Simulation summary

ZnIn2SnSb4 (I-42m, no. 121)
functional: TASK
computed band gap: 0.31 eV

La3SbO (Pm-3m, no. 221)
functional: r2SCAN+rVV10
computed band gap: 0.00 eV

La4O4SeS2 (Amm2, no. 38)
functional: DFT-HSE06
computed band gap: 3.17 eV

KAlO2 (Fd-3m)
functional: an optimally tuned hybrid
computed band gap: 6.47 eV

lanthanum oxyselenide (La2O2Se) (P-3m1, no. 164)
functional: DFT-HSE06
computed band gap: 3.38 eV

Cu3Mg2SbO6 (R-3c)
functional: DFT-HSE06
computed band gap: 2.50 eV

Li3CuNb4O12 (P1, no. 1)
functional: DD-r2SCANH with spin-orbit coupling
computed band gap: 2.71 eV

HgGaSbTe (R3m, no. 160)
functional: DFT-HSE06
remark: without spin-orbit coupling
computed band gap: 0.23 eV

CdBeSe2 (Pna21, no. 33)
functional: an optimally tuned hybrid with spin-orbit coupling
computed band gap: 3.30 eV

AgCuZnSiTe4 (I-4)
functional: DD-RSH-CAM with spin-orbit coupling
computed band gap: 1.63 eV

CZTS (Cu2ZnSnS4) (I-42m, no. 121)
functional: an optimally tuned hybrid with spin-orbit coupling
computed band gap: 1.26 eV

SrZn2O3 (Cmc21, no. 36)
functional: r2SCAN0
computed band gap: 4.35 eV

orthorhombic calcium zirconate (Pnma, no. 62)
functional: DFT-HSE06
computed band gap: 5.64 eV

cesium lithium chromate (CsLiCrO4) (F-43m, no. 216)
functional: DFT-r2SCAN
computed band gap: 3.24 eV

skippenite (Bi2TeSe2)
functional: DFT-HSE06
computed band gap: 1.20 eV
observed: Bi2TeSe2 (alloy, R-3m): band gap 0.25 eV (ARPES at 10-80 K)

Ca3SnTe4 (P4/mmm, no. 123)
functional: DD-r2SCANH with spin-orbit coupling
computed band gap: 0.95 eV